Simulation summary

PET-OMat-S (machine-learned potential) predicts that Ge1 Pr1 Si1 (space group #74) has a cell volume per atom of 22 Å³ per atom.

HSE predicts that barium nitride hydride (space group #164) has a cell volume per atom of 23 Å³ per atom. In experiments on Ba2NH (R-3m), the volume is 23.97 Å³/atom (293 K, diffraction).